{"formula": "Ba4SrTe5", "sg": "No. 166", "case": "+2.4% [0001] uniaxial strain", "xc": "rev-vdW-DF2", "volume [Å³ per atom]": 42.4}
{"formula": "HfV2WO10", "sg": "No. 75", "xc": "PBEsol+U", "remark": "doubtful", "mean electron mass [electron masses]": 1.09}
{"formula": "MgTi2Pt2", "sg": "No. 71", "xc": "r²SCAN", "energy of formation [eV per atom]": -0.75}
{"formula": "Pt4In7Sn", "sg": "No. 215", "xc": "PET-OMAD-S (machine-learned potential)", "volume [Å³ per atom]": 21.6}
{"formula": "Ti3Mo3IrCu", "sg": "R3", "xc": "r2SCAN+SOC", "density of states within about 0.2 eV of the Fermi level [states/eV per atom]": 0.728}
{"formula": "monoclinic indium vanadate", "sg": "No. 12", "xc": "HSE", "remark": "without LO-TO splitting", "top optical phonon [cm⁻¹]": 1005, "observed": "InVO4 (Cmcm): highest zone-centre phonon = 918 cm⁻¹ (Raman)"}
{"formula": "Sc3C", "sg": "No. 167", "case": "in the unit cell of Sc3O", "xc": "r²SCAN", "density of states within about 0.2 eV of the Fermi level [states/eV per atom]": 1.256}
{"formula": "InGa4N5", "sg": "No. 44", "xc": "GGA-PBEsol", "remark": "doubtful", "mean electronic relative permittivity": 6.735, "long-wavelength refractive index (mean over directions)": 2.595}
{"formula": "BiGaO3", "sg": "No. 26", "xc": "GGA-PBEsol", "hole mass (harmonic mean over directions) [m_e]": 1.094, "shear modulus (Hill average) [GPa]": 52.52, "Young's modulus (Hill average) [GPa]": 134.3, "Poisson's ratio (Hill average)": 0.278, "longitudinal speed of sound in a polycrystal [km/s]": 4.491, "transverse speed of sound in a polycrystal [km/s]": 2.489}
{"formula": "HgZn3SeTe3", "sg": "No. 38", "xc": "r2SCAN+D4", "energy of formation [eV per atom]": -0.47}
{"formula": "ZrHf3Al2C2", "sg": "No. 156", "xc": "r²SCAN", "resistivity at 300 K [μΩ cm]": 17.4}
{"formula": "Ag5BrI4", "sg": "No. 139", "case": "(110) in-plane biaxial strain of -2%", "xc": "HSE", "theoretical band gap [eV]": 1.74}
{"formula": "Sc3N2", "sg": "P-3m1", "xc": "v2-sregTM", "density of states within about 0.2 eV of the Fermi level [states/eV per atom]": 0.320}
{"formula": "Ag5Sn", "sg": "C2", "case": "-3% biaxial strain in the (100) plane", "xc": "DFT-LDA", "density of states within about 0.2 eV of the Fermi level [states/eV per atom]": 0.269, "mean in-plane stress, positive in tension [GPa]": -5.094}
{"formula": "LaY3Ag2", "sg": "No. 123", "xc": "GGA-PBEsol", "elastic constant C33 [GPa]": 68.51, "elastic constant C44 [GPa]": 36.05, "Drude plasma energy (mean over directions) [eV]": 3.626, "Drude plasma energy (in the basal plane) [eV]": 3.894, "resistivity times mean free path, ρλ (mean over directions) [10⁻¹⁶ Ω m²]": 14.07, "resistivity times mean free path, ρλ (in the basal plane) [10⁻¹⁶ Ω m²]": 11.90}
{"formula": "CsK2H6N3", "sg": "No. 8", "xc": "HSE", "remark": "doubtful: the cell and its end members may not have kept one structure", "energy of mixing from CsH2N and KH2N in the Cm structure [meV/atom]": 4.012}
{"formula": "PdNi2Sn4", "sg": "R-3m", "case": "at 16 GPa", "xc": "GGA-PBEsol", "lowest optical phonon at the zone centre (negative if imaginary) [cm⁻¹]": 99.86}
{"formula": "chalcopyrite copper gallium diselenide", "xc": "r²SCAN", "remark": "without LO-TO splitting", "top optical phonon [cm⁻¹]": 245, "observed": "highest zone-centre phonon = 257 cm⁻¹ (polarised infrared reflectivity)"}
{"formula": "Pd2CuSn", "sg": "No. 139", "case": "-4.5% biaxial (010) strain at constant perpendicular cell length", "xc": "r²SCAN", "remark": "without LO-TO splitting", "top optical phonon [cm⁻¹]": 241}
{"formula": "Lu2BiSbO6", "sg": "No. 146", "xc": "HSE", "theoretical band gap [eV]": 4.43}
{"formula": "TiCo2Pt", "sg": "No. 123", "xc": "r²SCAN", "remark": "doubtful", "net moment [μB per atom]": 0.46}
{"formula": "NbSeS4", "sg": "C2/c", "xc": "r2SCAN+D3(BJ)", "mean distance from Se to its 2 nearest neighbours [Å]": 2.161, "mean distance from Nb to its 2 nearest neighbours [Å]": 2.340}
{"formula": "KNaCa2Br6", "sg": "R3", "xc": "DFT-LDA", "theoretical smallest direct gap [eV]": 4.636}
{"formula": "Y2TiNbSi2", "sg": "P-4m2", "xc": "HSE", "remark": "doubtful: the cells may be in different spin or electronic states, so their differences needn't come from the stated change", "density of states within about 0.2 eV of the Fermi level [states/eV per atom]": 0.401}
{"formula": "CsRbTe", "sg": "No. 216", "xc": "LMBJ", "remark": "doubtful", "hole mass (harmonic mean over directions) [m_e]": 3.106}
{"formula": "Mg2IrSi2", "sg": "No. 127", "xc": "HSE", "density of states within about 0.2 eV of the Fermi level [states/eV per atom]": 0.117}
{"formula": "TiV2", "sg": "No. 139", "xc": "r²SCAN", "remark": "doubtful", "resistivity at 300 K [μΩ cm]": 54.9}
{"formula": "AgIrS2", "sg": "No. 166", "xc": "HSE", "theoretical smallest direct gap [eV]": 2.157}
{"formula": "Ti6Ga2C", "sg": "No. 189", "xc": "GGA-PBEsol", "density of states within about 0.2 eV of the Fermi level [states/eV per atom]": 0.747, "shear modulus (Hill average) [GPa]": 99.19, "Young's modulus (Hill average) [GPa]": 244.1, "elastic constant C11 [GPa]": 270.3, "elastic constant C12 [GPa]": 75.29, "elastic constant C13 [GPa]": 103.5}
{"formula": "Mo3Ir", "sg": "No. 223", "case": "under 5 GPa pressure", "xc": "BEEF-vdW", "volume [Å³ per atom]": 15.3}
{"formula": "CaHg2Cd2S5", "sg": "Imm2", "xc": "GGA-PBEsol", "mean electron mass [electron masses]": 0.12}
{"formula": "cadmium aluminum selenide", "sg": "No. 66", "xc": "r²SCAN", "remark": "without LO-TO splitting", "top optical phonon [cm⁻¹]": 425}